SrYIn₂ (P4/mmm, #123) / DFT (r2SCAN) / color coordinate L* 83 / CIE 1976 a* coordinate -1 / b* (CIELAB color) -3 / colour coordinate C* (CIELAB) 4
FrIn(SO₄)₂ (C2/m, #12) / DFT (r2SCAN) / computed bandgap 4.8 eV
Ca₂FeIrO₆ (C2/m, #12) / r2SCAN+U / average atomic basin volume of calcium from Bader analysis 11.6 Å^3 / average atomic basin volume of iron from Bader analysis 7.4 Å^3 / average atomic basin volume of iridium from Bader analysis 11.0 Å^3 / average atomic basin volume of oxygen from Bader analysis 12.2 Å^3
Ca₂MgMnSe₄ (P2/m, #10) / DFT (r2SCAN) / energy offset ΔE to the next same-spin valence band 0.00 eV
Ag4NiF7 (P-1) / r2SCAN+U / DOS at EF 0.45 per eV per atom
Hg₂SiF₈ (C2/m, #12) / DFT (r2SCAN) / computed direct band gap 3.10 eV / computed energy gap including spin-orbit interaction 2.38 eV
C₁₃H₁₀BrN₃O (P-1, #2) / r2SCAN+rVV10 / CBM effective mass 19.00 m0
CaYMn₂O₆ (Pmc2₁, #26) / r2SCAN+U / bulk modulus B 186 GPa
SrIr₆SiSb₃ (P-6m2, #187), Mössbauer signal from 193Ir nuclei / DFT (r2SCAN) / average isomer shift relative to Ir metal -1.41 mm/s
TiMnRuSb (F-43m) / DFT (r2SCAN) / average Bader charge of Ti 1.35 e / average Bader charge of Mn -0.15 e / average Bader charge of Ru -1.10 e / average Bader charge of Sb -0.10 e
EuGa₂ (P6/mmm, #191) / DFT (r2SCAN) / DOS at EF 0.95 per eV per atom
MgAg₉In₂ (P4/mmm, #123) / DFT (r2SCAN) / absorption cross section per unit volume of a small sphere in water from 400 to 700 nm 22 μm²/μm³ / absorption cross section per unit volume of a small sphere in water from 700 to 1350 nm 1.5 μm²/μm³
Cs2TlRhBr6 (Fm-3m) / r2SCAN+rVV10 / occupied Rh 4d band centre relative to the VBM -1.64 eV / occupation n_4p per Br atom 5.4 / occupied Br 4p band centre relative to the VBM -1.90 eV
Sc₂IO₆ (P4₂/mnm, #136) / DFT (r2SCAN) / color coordinate L* 49 / CIE 1976 a* coordinate -1 / b* (CIELAB color) -9 / colour coordinate C* (CIELAB) 9
Hf₂Zr₃Zn₃ (Immm, #71) / DFT (r2SCAN) / density of states at the Fermi level with spin-orbit coupling 0.57 per eV per atom / cohesive energy per atom with spin-orbit coupling (SOC) 4.35 eV per atom
InGaSn (I4mm, #107) / DFT (r2SCAN) / average Bader charge of In 0.15 e / average Bader charge of Ga -0.10 e / average Bader charge of Sn -0.05 e
Fe2OF3 (Imma) / r2SCAN+U / occupation n_3d per Fe atom 5.9 / occupied Fe 3d band centre relative to the VBM -5.34 eV / occupation n_2p per O atom 5.2 / occupied O 2p band centre relative to the VBM -3.77 eV / occupation n_2p per F atom 5.7 / occupied F 2p band centre relative to the VBM -5.87 eV
monophosphate tungsten bronze W₄O₁₀(PO₄) / r2SCAN+U / volume per atom 14 Å^3/atom; vs experiment: volume 13.56 Å³/atom (diffraction)
Y3Co11B4 (P6/mmm) / DFT (r2SCAN) / principal component of the electric field gradient at the boron site -0.25 ×10²¹ V/m² / electric field gradient asymmetry η at the boron nucleus 0.00 / B quadrupolar coupling magnitude 0.245 MHz / highest NQR transition frequency for B 0.122 MHz
ScTiPd₄ (Cmcm, #63) / DFT (r2SCAN) / volume per atom 16 Å^3/atom
Ti₅WSn₂ (I4/mmm, #139) / DFT (r2SCAN) / total spin magnetic moment with spin-orbit coupling 0.48 μB per formula unit
Rb2MnVS4 (Fddd) / r2SCAN+rVV10 / E_hull 45 meV per atom / cohesive energy (E_coh) 4.09 eV per atom / mass per unit volume 3.09 g/cc
C15H11BrO3S (P-1) / r2SCAN+rVV10 / CBM effective mass 5.60 m0
YRh4Ag (F-43m) / DFT (r2SCAN) (remark: metallic, and in good metals electrons carry most of the heat) / B/G 2.82 / vl 5.05 km/s / transverse sound velocity 2.48 km/s / mean sound velocity vm 2.79 km/s / Debye characteristic temperature 325 K / minimum phonon thermal conductivity 0.85 W/m·K